How well do first-principles methods describe TlO4Cl (F-43m)?

Volume
- calculated, DFT-PBEsol: 17.91 Å³/atom
- calculated, PET-OMAD-S (machine-learned potential): 18 Å³/atom
- calculated, SevenNet-l3i5 (machine-learned potential): 19.64 Å³/atom
- calculated, DFT-r2SCAN: 17.92 Å³/atom
- calculated, DFT-PBE: 19.65 Å³/atom
- calculated, DFT (LDA): 16.13 Å³/atom
- calculated, MACE-MPA-0 (machine-learned potential): 19.22 Å³/atom
- experiment: 18.36 Å³/atom (diffraction)

Lattice constant a
- calculated, DFT-PBE: 7.784 Å
- calculated, DFT-r2SCAN: 7.548 Å
- experiment: 7.72 Å (cubic, high-temperature phase, above 266 C)
- experiment: 7.7 Å (cubic KClO4 type, form stable above 266 C)